First-principles data

Task: estimate the AM05 result for Ag5CoSn2 [R3m].
Answer: calculated band gap 0.00 eV

Task: estimate the HSE03 result for Sr3ScPt4 [P4/mmm].
Answer: calculated band gap 0.00 eV

Q: What does optPBE-vdW give for CrCu2I6 [R3, rhombohedral]?
A: The calculated band gap is 0.00 eV.

Task: estimate the HSE06 hybrid DFT result for La4Ni3Ru [Pmm2, orthorhombic] (lattice parameters set to La4RuAu3 values).
Answer: calculated band gap 0.00 eV

Task: estimate the HSE06 hybrid DFT result for PbPd6SnZn4 [C2/m, monoclinic].
Answer: calculated band gap 0.00 eV

Q: What does HSE06 hybrid DFT give for AsSb2Se4 [R-3m, rhombohedral]?
A: The calculated band gap is 0.00 eV.

Q: What does rev-vdW-DF2 give for In3As2Sb [Immm]?
A: The calculated band gap is 0.00 eV.

Task: estimate the r2SCAN meta-GGA result for Hf3PdPtZr3 [R3, rhombohedral].
Answer: calculated band gap 0.00 eV

Task: estimate the r²SCAN50 result for BiHKTl [P3m1, trigonal] (remark: doubtful).
Answer: calculated band gap 1.80 eV

Task: estimate the B1WC result for Na2SiSe3 [Cmc21].
Answer: calculated band gap 3.17 eV

Q: What does HSE06 hybrid DFT give for LiCuGa2Se2S2 [C2]?
A: The calculated band gap is 2.58 eV.

Q: What does HSE12 give for SiH3Cl [Cmc21]?
A: The calculated band gap is 7.26 eV.

Task: estimate the HSE06 hybrid DFT result for Ba2O6PbTi [Fm-3m, cubic] (+1% equibiaxial strain in (001)).
Answer: calculated band gap 2.79 eV

Q: What does HSE06 hybrid DFT give for Ba2SrTa2O8 [R-3m]?
A: The calculated band gap is 5.91 eV.

Task: estimate the DFT-LDA result for ordered Zn0.5Cd0.5S0.25Se0.5Te0.25 [Amm2, orthorhombic].
Answer: calculated band gap 0.16 eV

Task: estimate the r²SCAN+D3(BJ) result for SSe2 [P1, triclinic] (-1.2% equibiaxial strain in (001)).
Answer: calculated band gap 1.43 eV

Task: estimate the DFT-LDA result for ordered Sn0.5Ge0.5S0.5Te0.5 [Pm, monoclinic] (ε_[010] = -1.5%, uniaxial).
Answer: calculated band gap 0.28 eV

Task: estimate the DFT-LDA result for Ca3CdZn3 [Imm2, orthorhombic].
Answer: calculated band gap 0.00 eV

Q: What does GW (G0W0 from HSE06) give for ordered CsLaTe0.5Se1.5 [P3m1, trigonal] ((11-20)-plane biaxial strain: +3%, cell clamped out of plane)?
A: The calculated band gap is 2.90 eV.

Q: What does evGW@r²SCAN give for ordered W0.75Mo0.25O3 [I4mm, tetragonal] (under 3 GPa pressure)?
A: The calculated band gap is 1.48 eV.

Q: What does GW (G0W0 from HSE06) give for Cl6CsHgSc [P312, trigonal]?
A: The calculated band gap is 5.57 eV.

Q: What does HSE06+D3 give for PSeYZn [R-3m, rhombohedral]?
A: The calculated band gap is 1.54 eV.

Task: estimate the BEEF-vdW result for Co2Mn2Ni3 [Cmmm, orthorhombic] (remark: not the ground state).
Answer: calculated band gap 0.00 eV

Task: estimate the DD-RSH-CAM result for BrI6K [R-3m, rhombohedral].
Answer: calculated band gap 2.32 eV

Task: estimate the SOGGA11 result for Au8MgZn2 [C2/m, monoclinic].
Answer: calculated band gap 0.00 eV

Task: estimate the DD-r²SCANH result for KSbI4 [C2/m].
Answer: calculated band gap 2.50 eV

Q: What does HSE06 hybrid DFT give for Cu4O3 [I41/amd, tetragonal] (+1.5% uniaxial deformation along [100], cell otherwise fixed) (remark: doubtful)?
A: The calculated band gap is 1.78 eV.
When Cu4O3 (I41/amd) is measured, the band gap is 1.5 eV (film, optical absorption).

Q: What does HSE06 hybrid DFT give for Rh7V [P-6m2, hexagonal]?
A: The calculated band gap is 0.00 eV.

Q: What does HSE06+D3(BJ) give for Mo4Se10Ta [P1, triclinic] (under 1.5 GPa pressure)?
A: The calculated band gap is 0.00 eV.

Task: estimate the DD-PBE0 result for potassium cyanide [Cc, monoclinic] (under 2 GPa pressure).
Answer: calculated band gap 9.39 eV

Task: estimate the DFT-LDA result for Cl7FGe2Pb [Cm, monoclinic].
Answer: calculated band gap 1.95 eV

Q: What does HSE06 hybrid DFT give for Ga2SeTe2 [Imm2, orthorhombic] (ε_[100] = +2.25%, uniaxial)?
A: The calculated band gap is 1.90 eV.
In experiments on unstrained Ga2SeTe2 (defect zincblende with ordered vacancy planes, F-43m), the band gap is 1.22 eV (optical transmission and reflectance).